Simulation summary

HSEsol predicts that magnesium silicon nitride (space group R3m, No. 160) has a theoretical bandgap of 2.8 eV. As measured, MgSiN2 (wurtzite-type superstructure, orthorhombic, Pna21) has a band gap of 5.6 eV (powder, X-ray absorption and emission spectroscopy). DFT-PBEsol gives Co2Au (space group P6_3/mmc, No. 194) (P = 6 GPa) a net magnetic moment μ of 1.2 μB/atom.